Computed values

tetragonal CdTaNO2 (space group P4mm, #99) by HISS+SOC -> calculated direct gap E_g,dir 2.733 eV
moganite (silicon(IV) oxide), +1.6% biaxial strain in the (010) plane by MACE-MPA-0 (machine-learned potential) -> volume 14.2 Å^3/atom [measured: unstrained SiO2 (C2/c): volume 12.67 Å³/atom (298 K, diffraction)]
Ca2CdO3 (space group C2/c) by DFT (r2SCAN) (remark: doubtful) -> hole conductivity effective mass (directional harmonic mean) 1.643 m_e
rhombohedral Mg2ScWO6 (space group R3, #146), R3 order with 75% unlike pairs by RPA@r2SCAN -> energy relative to the R3 ordering with 100% unlike pairs 12.03 meV/atom
In2B2NAs3 (space group Amm2) by rVV10 -> calculated band gap 0.00 eV
Cu2Sb-type manganese aluminum germanide (space group P4/nmm, #129), -2.25% biaxial strain in the (001) plane, other dimensions held by DFT-PBEsol -> mean NN distance 2.480 angstrom, shortest bond length from Al to its first coordination sphere 2.492 angstrom, distance from aluminum to the furthest atom in its first coordination sphere 2.662 angstrom
tetragonal La3Pd2O7 (space group I4/mmm, #139) by MACE-MPA-0 (machine-learned potential) (remark: without LO-TO splitting) -> maximum zone-center phonon frequency (no LO-TO splitting) 617 cm⁻¹
rock-salt HgSe (space group Fm-3m), at 4.5 GPa by DFT-PBEsol -> volume 21.7 Å^3/atom [measured: HgSe (F-43m) at ambient pressure: volume 27.98 Å³/atom (diffraction)]